Computed values

formula; symmetry; system; functional; remark; formation energy from the elements [eV/atom]; lab value
RuCuNb2; P4/mmm; -; PET-OMat-S (machine-learned potential); -; -0.01; -
CaIrO3-type F₃MgNa; -; input structure: Cmcm, No. 63; DFT-PBEsol; -; -3.21; F3MgNa (Pnma): formation enthalpy = -3.557 eV/atom (298 K)
Sb₂Te₃Y₄; P-43m, No. 215; -; PET-MAD-S 1.6 (machine-learned potential); -; -0.99; -
Mo3ReS8; Imm2; -; DFT-PBEsol; doubtful: it includes the strain energy of another functional's geometry; -0.92; -